Pb₂PoTe [No. 166] was studied in DFT-HSE06, where its computed band gap Eg equals 0.89 eV. LaAgF₄ [No. 11] was studied in DFT-r2SCAN, where its computed band gap Eg equals 3.22 eV. Within DD-r2SCANH with spin-orbit coupling, K₂Ge₃O₇ [No. 15] is found to have a computed band gap Eg of 6.62 eV. CuF₃ (copper(III) fluoride) [No. 167] was studied in DFT (LDA), where its computed band gap Eg equals 0.50 eV. La₂MgSnO₆ [No. 148] was studied in DD-r2SCANH with spin-orbit coupling, where its computed band gap Eg equals 7.09 eV. Within DFT-HSE06, zircon-type calcium chromate is found to have a computed band gap Eg of 3.68 eV. Cs₂LaIO₆ [No. 225] was studied in DFT-HSE06, where its computed band gap Eg equals 4.12 eV. chalcopyrite copper indium telluride was studied in DFT-HSE06, where its computed band gap Eg equals 1.04 eV. In the lab, it shows a band gap of 1.0 eV.